Simulation summary

Within PBEsol, ReO3-type MoO<sub>3</sub> in Pm-3m, no. 221 is found to have a bulk modulus of 224 GPa. Within PBEsol, Co<sub>10</sub>Fe<sub>3</sub>Pt in P3m1, no. 156 is found to have a volume of 11.0 Å³/atom. Within LDA (VWN), HfSe<sub>4</sub>Ta in P2/m, no. 10 is found to have a density of states within about 0.2 eV of the Fermi level of 0.361 states/eV per atom. ErGa<sub>3</sub> in Pm-3m, no. 221 (at 15 gigapascals) was studied in AM05+U, where its volume equals 15.7 Å³/atom. In the lab, ErGa3 (Pm-3m) at ambient pressure shows a volume of 18.67 Å³/atom (diffraction). BiVO4 in P4/nbm (+2% biaxial strain in the (001) plane, other dimensions held) was studied in PBEsol, where its calculated band gap equals 1.50 eV. Within PBEsol, GaMnPt<sub>2</sub> in Fm-3m, no. 225 is found to have a density of states within about 0.2 eV of the Fermi level of 0.518 states/eV per atom, a mean Fermi velocity of 6.037 10⁵ m/s, a spin polarisation near the Fermi level of -18.33 % and a largest spin moment on one atom of 3.671 μB. Within PET-OMat-S (machine-learned potential), Mg6Zn2GaN in P4/mmm is found to have a lowest optical phonon at the zone centre (negative if imaginary) of -124.5 cm⁻¹. A sheet of WMoS4 (-0.75% uniaxial strain in its plane, at right angles to a shortest lattice vector) was studied in PBEsol, where its transverse strain in the plane equals 0.166 %. Within PET-OMat-S (machine-learned potential), Ge<sub>2</sub>Sb<sub>2</sub>Te<sub>5</sub> in Cm, no. 8 is found to have a volume of 32.3 Å³/atom. A sheet of GeBiSbTe4 was studied in LDA, where its mean electron mass equals 0.09 m_e. HfZrO4 in Pmmn (+2% biaxial strain in the (001) plane) was studied in GW (G₀W₀@PBE), where its calculated smallest direct gap equals 5.469 eV. O<sub>6</sub>Pb<sub>2</sub>TiZr in P4mm, no. 99 was studied in SevenNet-l3i5 (machine-learned potential), where its energy relative to the P4/mmm structure equals -53.83 meV/atom. Within rev-vdW-DF2, ordered W<sub>0.5</sub>Mo<sub>0.5</sub>Te<sub>2</sub> in P-6m2, no. 187 (under biaxial strain of -0.8% in the (0001) plane) is found to have an energy relative to the unstrained cell of 1.702 meV/atom and a mean in-plane stress, positive in tension of -1.224 GPa. Within PET-MAD-S 1.6 (machine-learned potential), ordered W<sub>0.5</sub>Mo<sub>0.5</sub>O<sub>3</sub> in P4/mmm, no. 123 is found to have a lowest optical phonon at the zone centre (negative if imaginary) of -345.0 cm⁻¹. Within SCAN, Mo<sub>2</sub>N<sub>3</sub>Nb in P-6m2, no. 187 is found to have a density of states within about 0.4 eV of the Fermi level of 0.420 states/eV per atom. Within HSE06@PBE, BaO<sub>6</sub>SrZr<sub>2</sub> in Amm2, no. 38 (under biaxial strain of +2.4% in the (001) plane) is found to have a calculated smallest direct gap of 5.173 eV.